Computed values

orthorhombic YPO4 (No. 63)
functional: hybrid DFT (HSE06)
calculated minimum direct band gap: 7.83 eV
experiment: YPO4 (I41/amd): optical gap 8.55 eV (powder, 7 K, exciton peak in VUV luminescence excitation spectrum)

tetragonal ZrBi2 (No. 140)
functional: isotropic Eliashberg theory in PBEsol
isotropic Eliashberg Tc: 0.0 K